Calculated properties

1. KBiO2 (space group R-3m): HSE06+D3(BJ)-ATM calculated Eg^dir 2.780 eV
2. Pb₂ZrTiO₆ (space group R3m, No. 160): DFT-PBEsol calculated Eg^dir 2.708 eV
3. RbAgO (space group I4/mmm, No. 139): DFT-PBE calculated Eg^dir 1.443 eV
4. w-BN (space group P63mc), +2% uniaxial strain along [0001]: GLLB-SC calculated Eg^dir 10.43 eV; vs measured: BN (hexagonal (layered), P63/mmc): smallest direct gap 6.42 eV (film, 300 K, photocurrent excitation spectroscopy)
5. PtZrSSe₃, freestanding sheet, ε_biax = -1.5% in plane: GLLB-SC calculated Eg^dir 1.421 eV
6. MgZnO₂ (space group R3̄m, No. 166), +2.4% [0001] uniaxial strain, lateral dimensions fixed: GW (G0W0 from PBE) calculated Eg^dir 4.280 eV; vs measured: MgZnO2 (alloy, P63mc): band gap 4.5 eV (film)
7. HfGe₂TiO₈ (space group C2/m, No. 12), (010) biaxial strain, ε = +1%: GW (G0W0 from PBE) calculated Eg^dir 3.107 eV
8. SnGeO₄ (space group Cmmm, No. 65), uniaxial [010] strain of +0.75%: WC calculated Eg^dir 0.512 eV
9. MgZn3O4 (space group P3m1), -1% biaxial strain in the (0001) plane: GW (G0W0 from PBEsol) calculated Eg^dir 2.539 eV; vs measured: MgZn3O4 (alloy, P63mc): band gap 3.83 eV (film, optical absorption)
10. Ba₂LaNbO₆ (space group C2/m, No. 12), (010) biaxial strain, ε = -2.4%: HSE03 calculated Eg^dir 4.450 eV
11. Ge2N2O (space group Cmc21), -0.5% uniaxial strain along [001]: DFT-r2SCAN calculated Eg^dir 3.488 eV
12. KMgSb (space group P4/nmm, No. 129), lattice parameters set to KMgBi values: GW (G0W0 from PBE) calculated Eg^dir 1.605 eV